LAK predicts that h-BN-type MgO(11-20) (5.2 Å slab) has an electron affinity of 2.24 eV. In experiments on MgO (rocksalt, Fm-3m), the electron affinity is 0.85 eV (300 K). r2SCAN gives As substituting for Sn in SnGe5 (C2/m) (16.7% As) a mean density of states in a window of roughly ±0.4 eV centred on E_F of 0.112 states/eV per atom. PBE gives BaHfCCl(11-20) (R3m, rhombohedral) (3.6 Å slab) a surface energy γ of 0.64 J m-2. PBEsol gives ordered In0.5Al0.5N (Pmn21, orthorhombic) an average volume per atom of 12.7 Å³/atom. PBEsol gives ZB GaAs a theoretical widest DOS gap near the Fermi level E_F of 0.374 eV and a theoretical highest occupied to lowest unoccupied eigenvalue gap of 0.374 eV. In experiments on it, the band gap is 1.4 eV (300 K). MACE-MPA-0 (machine-learned potential) predicts that Ta2NbCN2 (Amm2, orthorhombic) (remark: without LO-TO splitting) has a highest-frequency Γ mode without LO–TO splitting of 568 1/cm. r2SCAN predicts that ZrSnSi2SO7 (Cm, monoclinic) has an average volume per atom of 12.7 Å³/atom. PBE gives Fe4Co3Pt (P4/mmm, tetragonal) an average volume per atom of 12.2 Å³/atom. PBEsol predicts that the (110) surface of MoGeSi (I4mm) (11.5 Å film) has a mean density of states in a window of roughly ±0.2 eV centred on E_F of 0.539 states/eV per atom. PW91 gives Ba3SrTa2O9 (P-3m1) an average volume per atom of 16.0 Å³/atom. Experiment gives Ba3SrTa2O9 (P63/mmc) a volume of 16.34 Å³/atom (diffraction). PET-OMat-S (machine-learned potential) predicts that WCr2Si6 (C222) has a G_H of 132.7 GPa, an E_VRH of 328.9 GPa, a Poisson's ratio (Hill) of 0.239, a longitudinal sound velocity v_l (polycrystalline) of 7.598 km s⁻¹, a polycrystalline transverse sound velocity of 4.447 km s⁻¹ and a Debye temperature (elastic) of 631.8 K. vdW-DF-cx gives Ag2In3(10-10) (P-3m1, trigonal) (4.1 Å slab) a mean density of states in a window of roughly ±0.2 eV centred on E_F of 0.681 states/eV per atom. r2SCAN+D4 gives I_Te in cinnabar-type HgTe (site fraction 1/12) (remark: doubtful: it includes the strain energy of another functional's geometry) a ΔE_sub of 0.04 eV. PBEsol gives KLaZrSnO6 (I4/mmm, tetragonal) (remark: doubtful) a harmonic average of the effective mass of holes over crystal directions of 1.545 m₀. SevenNet-l3i5 (machine-learned potential) predicts that KAgBr2 (P-3m1, trigonal) has an E_form of -1.09 eV atom⁻¹. PBE gives V_O (q = 0) in ReO3-type WO3 (32-atom supercell, O-rich conditions) a formation energy of 3.34 eV. PBE gives ordered In0.5Ga0.5P(11-20) (P3m1, trigonal) (6.1 Å slab) an average nearest-neighbour interatomic distance of 2.408 Å, a slab thickness between the outermost nuclei of 4.595 Å and a separation of the closest pair of atoms of 2.327 Å. PBE predicts that Ag substituting for Au in YAuZn4 (P6/mmm) (16.7% Ag) has a cell length a of 4.411 Å, a cell length c of 6.357 Å, an average distance from the dopant site to its 14 nearest neighbors of 2.958 Å and a ΔV/V (per-atom volumes) of 0.278 %. PBE gives HfTiN2 (P4/nmm) an E_form of -1.73 eV atom⁻¹. PBE predicts that Al_Zn in ordered Mg0.6Zn0.4O (R-3m, rhombohedral) (site fraction 1/14) (remark: doubtful: it includes the strain energy of another functional's geometry) has a ΔE_sub of -2.06 eV. rev-vdW-DF2 predicts that WMoTe4 (Pmmn) has an average volume per atom of 25.4 Å³/atom. PBEsol gives ordered Mg0.2Cd0.8Se0.4Te0.6(100) (I-4m2, tetragonal) (4.5 Å slab) a surface energy γ of 0.28 J m-2. WC predicts that Na2Li (P-3m1, trigonal) has a mean density of states in a window of roughly ±0.4 eV centred on E_F of 0.463 states/eV per atom, a Drude ħω_p (rms average over x, y and z) of 5.884 eV, an in-plane Drude plasma frequency of 5.950 eV, an unscreened plasma frequency along c of 5.750 eV, a direction-averaged ρλ of 13.73 10⁻¹⁶ Ω m² and a product of resistivity and electron mean free path in the ab plane of 13.44 10⁻¹⁶ Ω m². PBE predicts that delta-HfN(110) (7.9 Å slab) has a vacuum work function of 3.58 eV. As measured, HfN (Fm-3m) has a work function of 3.7 eV.